{"compound": "MoCo2B4", "system": "film, in (001) orientation,, with a thickness of about 12 Å", "method": "WC", "density of states within about 0.2 eV of the Fermi energy [states/eV per atom]": 0.407}
{"compound": "TaInSe2", "space_group": "P-6m2", "method": "GGA-PBE", "density of states within about 0.2 eV of the Fermi energy [states/eV per atom]": 0.372, "average Fermi velocity [10⁵ m/s]": 4.913}
{"compound": "CoCuAl2(110) surface", "space_group": "P4/mmm", "system": "thickness t = 10.2 Å", "method": "r²SCAN", "density of states within about 0.2 eV of the Fermi energy [states/eV per atom]": 0.330, "maximum local spin moment [μ_B]": 1.188}
{"compound": "Au3AgIn", "space_group": "P3m1", "method": "DFT-LDA", "density of states within about 0.2 eV of the Fermi energy [states/eV per atom]": 0.327}
{"compound": "TaNbN2(100) surface", "space_group": "Imm2", "system": "thickness t = 8.8 Å", "method": "GGA-PBE", "density of states within about 0.2 eV of the Fermi energy [states/eV per atom]": 0.525}
{"compound": "Co2NiAl(100) surface", "space_group": "I4/mmm", "system": "thickness t = 7.1 Å", "method": "GGA-PBE", "density of states within about 0.2 eV of the Fermi energy [states/eV per atom]": 1.278, "spin polarization ratio near the Fermi energy [%]": -67.22, "maximum local spin moment [μ_B]": 1.488}
{"compound": "Ta2GaAl(110) surface", "space_group": "Pmmm", "system": "thickness t = 7.0 Å", "method": "GGA-PBE", "density of states within about 0.2 eV of the Fermi energy [states/eV per atom]": 0.558}
{"compound": "NaLaGa8(010) surface", "space_group": "C2/m", "system": "thickness t = 8.9 Å", "method": "GGA-PBE", "density of states within about 0.2 eV of the Fermi energy [states/eV per atom]": 0.393}
{"compound": "iron(110) surface", "space_group": "Fm-3m", "system": "thickness t = 8.4 Å", "method": "PW91", "remark": "doubtful", "density of states within about 0.2 eV of the Fermi energy [states/eV per atom]": 2.096}
{"compound": "Fe3C", "system": "(100) film, about 8 Å thick", "method": "r²SCAN", "density of states within about 0.2 eV of the Fermi energy [states/eV per atom]": 0.602, "spin polarization ratio near the Fermi energy [%]": -51.10, "maximum local spin moment [μ_B]": 2.894}
{"compound": "NiCu", "system": "film, in (001) orientation,, approx. thickness: 8 Å, orientation: {311} (parent cubic basis), substitution: Fe for outermost Cu", "method": "DFT-LDA", "density of states within about 0.2 eV of the Fermi energy [states/eV per atom]": 1.018, "spin polarization ratio near the Fermi energy [%]": -55.59, "maximum local spin moment [μ_B]": 2.708}
{"compound": "NbSSe", "space_group": "Pm", "method": "r²SCAN", "density of states within about 0.2 eV of the Fermi energy [states/eV per atom]": 0.713}
{"compound": "PdTeSe(11-20) surface", "space_group": "P3m1", "system": "thickness t = 7.9 Å", "method": "r2SCAN+rVV10", "density of states within about 0.2 eV of the Fermi energy [states/eV per atom]": 0.480}
{"compound": "SrAlSi(11-20) surface", "space_group": "P-6m2", "system": "thickness t = 8.5 Å", "method": "r²SCAN", "density of states within about 0.2 eV of the Fermi energy [states/eV per atom]": 0.432}
{"compound": "face-centered cubic gold(111) surface", "system": "thickness t = 7.1 Å", "method": "WC", "remark": "doubtful", "density of states within about 0.2 eV of the Fermi energy [states/eV per atom]": 0.312}
{"compound": "Pt2GeSi", "system": "film, in (010) orientation,, around 12 Å in thickness, indices relative to the ordered structure's axes, outermost Ge exchanged for Sn", "method": "GGA-PBE", "density of states within about 0.2 eV of the Fermi energy [states/eV per atom]": 0.437}
{"compound": "Y2ClF(11-20) surface", "space_group": "R3m", "system": "thickness t = 3.7 Å", "method": "GGA-PBE", "density of states within about 0.2 eV of the Fermi energy [states/eV per atom]": 1.025}
{"compound": "ScCoSi(010) surface", "space_group": "Pnma", "system": "thickness t = 7.9 Å", "method": "GGA-PBEsol", "density of states within about 0.2 eV of the Fermi energy [states/eV per atom]": 0.865}
{"compound": "Au4Ag(001) surface", "space_group": "Immm", "system": "thickness t = 14.7 Å", "method": "GGA-PBEsol", "density of states within about 0.2 eV of the Fermi energy [states/eV per atom]": 0.286}
{"compound": "LaMn2Ge2", "space_group": "I4/mmm", "method": "GGA-PBEsol", "density of states within about 0.2 eV of the Fermi energy [states/eV per atom]": 0.639, "spin polarization ratio near the Fermi energy [%]": -18.85, "maximum local spin moment [μ_B]": 1.964, "observed": "ordered moment 3 μB (for Mn, 2 K, neutron diffraction)"}
{"compound": "Pb2Si(010) surface", "space_group": "Imm2", "system": "thickness t = 6.9 Å", "method": "DFT-LDA", "remark": "doubtful: the cells may differ in a second way, such as a distortion that only some of them made, so their differences needn't come from the stated change", "density of states within about 0.2 eV of the Fermi energy [states/eV per atom]": 0.389}
{"compound": "Al2Cu", "system": "film, in (101) orientation,, approximately 10 Å thick, with Ir on the outermost Cu sites", "method": "GGA-PBE", "remark": "doubtful", "density of states within about 0.2 eV of the Fermi energy [states/eV per atom]": 0.360}
{"compound": "CoAg", "space_group": "P63/mmc", "system": "(10-10) surface, 4.6 Å film", "method": "GGA-PBEsol", "density of states within about 0.2 eV of the Fermi energy [states/eV per atom]": 1.267, "spin polarization ratio near the Fermi energy [%]": -73.86, "maximum local spin moment [μ_B]": 1.726}
{"compound": "WMoSi4", "space_group": "Cmme", "system": "(110) surface, 3.9 Å film", "method": "DFT-LDA", "density of states within about 0.2 eV of the Fermi energy [states/eV per atom]": 0.526}
{"compound": "Mn2CoPd(110) surface", "space_group": "P4/mmm", "system": "thickness t = 6.2 Å", "method": "vdW-DF2", "density of states within about 0.2 eV of the Fermi energy [states/eV per atom]": 0.867, "spin polarization ratio near the Fermi energy [%]": 12.88, "maximum local spin moment [μ_B]": 3.878}
{"compound": "Hf2Zr2CN3(11-20) surface", "space_group": "R3m", "system": "thickness t = 8.1 Å", "method": "r²SCAN", "density of states within about 0.2 eV of the Fermi energy [states/eV per atom]": 0.403}
{"compound": "Lu2Pd2In(100) surface", "space_group": "P4/mbm", "system": "thickness t = 11.3 Å", "method": "SCAN", "remark": "doubtful", "density of states within about 0.2 eV of the Fermi energy [states/eV per atom]": 0.504}
{"compound": "IrPd(11-20) surface", "space_group": "R-3m", "system": "thickness t = 8.2 Å", "method": "GGA-PBEsol", "density of states within about 0.2 eV of the Fermi energy [states/eV per atom]": 1.489}
{"compound": "aluminum diboride", "system": "film, in (11-20) orientation,, approximately 8 Å thick, with Mn on the outermost Al sites", "method": "GGA-PBEsol", "density of states within about 0.2 eV of the Fermi energy [states/eV per atom]": 0.326, "spin polarization ratio near the Fermi energy [%]": -9.55, "maximum local spin moment [μ_B]": 2.239}
{"compound": "MgTaN2(110) surface", "space_group": "P4/mmm", "system": "thickness t = 6.5 Å", "method": "GGA-PBEsol", "density of states within about 0.2 eV of the Fermi energy [states/eV per atom]": 0.141}
{"compound": "Ni2Ge", "space_group": "Pnma", "system": "(001) surface, 14.6 Å film", "method": "GGA-PBE", "density of states within about 0.2 eV of the Fermi energy [states/eV per atom]": 0.540}
{"compound": "Pd5AlI2", "space_group": "I4/mmm", "system": "sheet, 1 layer", "method": "PBE+D3(BJ)", "remark": "doubtful", "density of states within about 0.2 eV of the Fermi energy [states/eV per atom]": 0.455}